At the DFT (PBE) level, tetragonal Fe₅Co₄Pt₂Ni₃ [No. 99] (+3% uniaxial strain along [001]) shows a density of states within about 0.4 eV of the Fermi level of 1.022 states/eV per atom, a spin polarisation near the Fermi level of -58.79 %, a largest spin moment on one atom of 2.827 μB, an energy relative to the unstrained cell of 2.755 meV/atom and a uniaxial stress, positive in tension of 2.031 GPa.
According to PBE+D3(BJ), W3VS7Se [P3m1] (+2% biaxial strain in the (0001) plane, other dimensions held) has a density of states within about 0.4 eV of the Fermi level of 0.171 states/eV per atom, a spin polarisation near the Fermi level of -26.85 %, a largest spin moment on one atom of 0.715 μB, an energy relative to the unstrained cell of 11.46 meV/atom and a mean in-plane stress, positive in tension of 5.215 GPa.
According to DFT (PBE), orthorhombic TiV₃O₈ [No. 44] (remark: doubtful: the cells may differ in a second way, such as a distortion that only some of them made, so their differences needn't come from the stated change) has a density of states within about 0.4 eV of the Fermi level of 0.430 states/eV per atom, a spin polarisation near the Fermi level of 84.80 % and an energy relative to the Cmmm order of -5.674 meV/atom.
At the r2SCAN meta-GGA level, orthorhombic HgSTe₄ [No. 59] (remark: doubtful) shows a density of states within about 0.4 eV of the Fermi level of 0.480 states/eV per atom.
At the SCAN level, monoclinic NbV₃O₈ [No. 12] (remark: doubtful: the average over energy may be far from the value at the Fermi level itself, and can even change the other way) shows a density of states within about 0.4 eV of the Fermi level of 0.365 states/eV per atom and a spin polarisation near the Fermi level of 99.69 %.
At the r2SCAN meta-GGA level, orthorhombic WMo₃N₄ [No. 42] shows a density of states within about 0.4 eV of the Fermi level of 0.423 states/eV per atom and an energy relative to the C2/m order of -0.028 meV/atom.
According to DFT (PBE), monoclinic LiFeS₂ [No. 12] (remark: doubtful) has a density of states within about 0.4 eV of the Fermi level of 0.711 states/eV per atom.
At the r2SCAN meta-GGA level, tetragonal Sr₃Hf₂NbO₉ [No. 123] shows a density of states within about 0.4 eV of the Fermi level of 0.156 states/eV per atom.
According to DFT (PBE), monoclinic ZrTiH₂ [No. 6] (-1.5% biaxial strain in the (001) plane) has a density of states within about 0.4 eV of the Fermi level of 0.628 states/eV per atom, an energy relative to the unstrained cell of 3.550 meV/atom and a mean in-plane stress, positive in tension of -3.051 GPa.
According to r2SCAN meta-GGA, ScTl3C3 [P63/mmc] has a density of states within about 0.4 eV of the Fermi level of 0.179 states/eV per atom.
As measured, unstrained MnB2 (P6/mmm) has an ordered moment of 2.6 μB (for Mn, by neutron diffraction). At the DFT-LDA level, MnB2 [P6/mmm] (-3% biaxial strain in the (0001) plane) shows a density of states within about 0.4 eV of the Fermi level of 0.256 states/eV per atom and a largest spin moment on one atom of 2.316 μB.
According to r2SCAN meta-GGA, trigonal Si₃C₂Ge [No. 156] (at 10 GPa) has a density of states within about 0.4 eV of the Fermi level of 0.156 states/eV per atom.
According to AM05, orthorhombic ThCoGa₄ [No. 63] (-4.5% uniaxial strain along [001]) (remark: doubtful: the k-mesh, or the interpolation on it, may be too coarse) has a density of states within about 0.4 eV of the Fermi level of 0.412 states/eV per atom.
According to DFT-LDA, tetragonal Mo [No. 139] has a density of states within about 0.4 eV of the Fermi level of 0.941 states/eV per atom.
At the MS2 level, orthorhombic InAg₃O₂ [No. 64] (-1.5% biaxial strain in the (100) plane) shows a density of states within about 0.4 eV of the Fermi level of 0.112 states/eV per atom.
At the r2SCAN meta-GGA level, rhombohedral Nb₇Co₆ [No. 166] (+0.75% biaxial strain in the (0001) plane) shows a density of states within about 0.4 eV of the Fermi level of 1.027 states/eV per atom.
According to DFT (PBE), CrTiCN [Cm] has a density of states within about 0.4 eV of the Fermi level of 0.295 states/eV per atom and a largest spin moment on one atom of 1.908 μB.
At the DFT (PBE) level, monoclinic HfTi₃N₄ [No. 12] shows a density of states within about 0.4 eV of the Fermi level of 0.395 states/eV per atom.
According to DFT (PBEsol), orthorhombic MgCo₃Ni₃Sn₆ [No. 35] (-0.8% biaxial strain in the (001) plane) has a density of states within about 0.4 eV of the Fermi level of 0.591 states/eV per atom, a spin polarisation near the Fermi level of -5.79 %, a largest spin moment on one atom of 0.452 μB, an energy relative to the unstrained cell of 1.747 meV/atom and a mean in-plane stress, positive in tension of -2.127 GPa.
At the LAK level, orthorhombic Nb₆SiC₂N₃ [No. 38] (+1.6% uniaxial strain along [001]) shows a density of states within about 0.4 eV of the Fermi level of 0.468 states/eV per atom.
At the DFT-LDA level, hexagonal LaThRu₆B₄ [No. 191] shows a density of states within about 0.4 eV of the Fermi level of 0.713 states/eV per atom.
At the DFT (PBEsol) level, tetragonal W₃CrO₁₂ [No. 123] shows a density of states within about 0.4 eV of the Fermi level of 0.294 states/eV per atom.
At the r2SCAN meta-GGA level, monoclinic VNbO₄ [No. 7] (+1.6% biaxial strain in the (001) plane, other dimensions held) shows a density of states within about 0.4 eV of the Fermi level of 0.227 states/eV per atom, a spin polarisation near the Fermi level of 93.36 % and a largest spin moment on one atom of 1.753 μB.
According to optB88-vdW, rhombohedral Hf₂Si₄C₅ [No. 166] (on the lattice of Ti2Si4C5) has a density of states within about 0.4 eV of the Fermi level of 0.183 states/eV per atom.